Computed values

Crystal, Symmetry, System, Theory, Remark, Result, measured
NiCuS₂, P4̄m2, -, DFT-LDA, -, enthalpy of formation -0.27 eV/atom, -
SnCdSeTe, P4mm, -, DFT (PBEsol), -, theoretical density 6.744 g/cm^3; average nearest-neighbor distance ⟨d_NN⟩ 2.851 angstrom; length of lattice vector a 4.163 angstrom; unit-cell edge length c 6.219 angstrom; mean distance between the Cd site and its first-shell neighbors 2.742 angstrom, -
SrAu₄Sb, F4̄3m, -, DFT (PBEsol), -, B_0 106 GPa, -
delafossite PtCoO₂, -, +2.4% isotropic strain within the (0001) plane, DFT (PBEsol), "doubtful: the average over energy may be far from the value at the Fermi level itself, and can even change the other way", D(E) averaged from about 0.2 eV below to about 0.2 eV above E_F 0.137 states/eV per atom, -
HfZr4Se10, P-3m1, +3% uniaxial strain along [11-20], PBE0-1/3, -, computed lowest direct band-gap energy E_dir 2.697 eV, -
CsCaCO₃F, P6̄m2, lattice fixed to that of CsPbCO₃F, DFT-LDA, -, computed lowest direct band-gap energy E_dir 3.768 eV, -
Ti₂CrN, P3̄m1, -, AM05, -, D(E) averaged from about 0.4 eV below to about 0.4 eV above E_F 0.820 states/eV per atom; maximum local spin moment 1.769 μB, -
Pd₈Ag, I4/mmm, -, EAM (force field), -, c44 66.65 GPa; highest Gamma-point phonon wavenumber of the calculated cell 184.6 cm^-1; isotropic Poisson ratio (VRH) 0.384; longitudinal wave speed c_L in a polycrystal 4.539 km s⁻¹; polycrystalline transverse sound velocity 1.968 km s⁻¹; θ_D from the mean sound velocity 268.8 K, -
wurtzite CdSe, -, +2% isotropic strain within the (101̄0) plane, TPSS, -, average volume per atom 30.3 A^3/atom, unstrained CdSe (P63mc): volume 28.05 Å³/atom (diffraction)
Ba₂ZnSeO₆, Fm3̄m, -, MACE-MPA-0+D3(BJ) (machine-learned potential), -, longitudinal wave speed c_L in a polycrystal 5.413 km s⁻¹; polycrystalline transverse sound velocity 2.879 km s⁻¹; θ_D from the mean sound velocity 407.1 K, -
Ba4AsI5, C2/m, -, DFT (PBEsol), -, average volume per atom 46.8 A^3/atom, -
Ca₃Sn₂Cu₂As₄, P3̄m1, -, PET-OMAD-S (machine-learned potential), -, lowest zone-center optical phonon frequency (negative if imaginary) 34.88 cm^-1, -
CuV2O6, P-1, -1% uniaxial strain along [001], WC, -, maximum local spin moment 0.549 μB, "unstrained CuV2O6 (triclinic, P-1): ordered moment 0.7 μB (for Cu, 0 K, powder neutron diffraction with NMR extrapolation)"
WAl₅, R32, uniaxial [11̄00] strain of +3.6%, HSE06 hybrid DFT, -, lowest zone-center optical phonon frequency (negative if imaginary) 143.4 cm^-1, -
Sc₄In₃N₇, R3m, -, HSE12s, -, electron effective mass 0.56 m_e, -
TaW₃, P2/m, -, r2SCAN meta-GGA, -, average nearest-neighbor distance at the 8-coordinate Ta site 2.771 angstrom, -
BeCd₄Se₅, I4̄, -, MACE-MPA-0 (machine-learned potential), -, lowest zone-center optical phonon frequency (negative if imaginary) 48.45 cm^-1, -
VFeSb, P6₃/mmc, uniaxial [11̄00] strain of -1.5%, HISS, doubtful, magnetic moment 0.88 μ_B/atom, -
Pb₃Sn₃SeS₅, Cm, -0.75% isotropic strain within the (100) plane, MACE-MPA-0 (machine-learned potential), -, lowest zone-center optical phonon frequency (negative if imaginary) 37.41 cm^-1, -
Mo₂PtRh, P4/mmm, -, r2SCAN meta-GGA, -, theoretical density 13.74 g/cm^3; average nearest-neighbor distance ⟨d_NN⟩ 2.712 angstrom; length of lattice vector a 3.835 angstrom; unit-cell edge length c 4.027 angstrom; average nearest-neighbor distance at the 12-coordinate Pt site 2.757 angstrom, -
LaPdInGa₂, I4̄m2, -, DFT (PBEsol), -, enthalpy of formation -0.67 eV/atom, -
Sr4Ir4AlCdSi2, I4mm, -, DFT (PBEsol), -, lowest zone-center optical phonon frequency (negative if imaginary) 71.60 cm^-1, -
HgZn₂TeSe₂, Imm2, -, Stillinger-Weber (force field), -, highest Gamma-point phonon wavenumber of the calculated cell 316.6 cm^-1, -
AuAgIn₄, P4/mmm, -, r2SCAN meta-GGA, -, average volume per atom 23.8 A^3/atom, -